When Cl6 Mn1 Pd1 (R-3) is calculated with HSE, the volume is 22.4 A^3/atom.
When As4 In1 La1 Mg3 (P3m1) is calculated with r²SCAN+rVV10, the volume is 25.9 A^3/atom.
When B1 Bi1 Mn1 Y2 (P4/mmm) is calculated with r²SCAN+rVV10, the volume is 22.4 A^3/atom.
We ran r²SCAN on SrLaMo (I4/mmm) and found that its volume is 36.5 A^3/atom.
We ran r²SCAN on Ag4 Ca1 O3 (Ima2) and found that its volume is 15.3 A^3/atom.
We ran r²SCAN+rVV10 on In3 Lu2 P5 (Pm) (spin polarisation off) and found that its volume is 23.5 A^3/atom.
When As1 N2 Na1 (I-42d) is calculated with r²SCAN, the volume is 12.5 A^3/atom.
We ran r²SCAN on O6 Ru1 Ti2 (Pmn2_1) and found that its volume is 10.4 A^3/atom.
We ran r²SCAN+U on Hf1 O5 Ti2 (Cc) and found that its volume is 11.4 A^3/atom.
When Ag3 Co3 Y1 (I4/mmm) is calculated with r²SCAN, the volume is 16.6 A^3/atom.
We ran r²SCAN+rVV10 on C1 O2 (R-3m) and found that its volume is 13.6 A^3/atom. Measurements on C1 O2 (Pa-3) find a volume of 14.82 Å³/atom (150 K, diffraction).
When Mo1 O5 Sc2 (P4/m) is calculated with r²SCAN, the volume is 11.4 A^3/atom.
When Al3 Co7 Ga3 Mn1 (R3) is calculated with r²SCAN, the volume is 11.6 A^3/atom.
When TiInC (P3m1) is calculated with r²SCAN, the volume is 14.7 A^3/atom.
When Co1 Mo1 N3 Sr1 (Cc) is calculated with r²SCAN+rVV10, the volume is 14.7 A^3/atom.
We ran r²SCAN on Ba1 Ge2 O4 (Pnma) and found that its volume is 17.4 A^3/atom.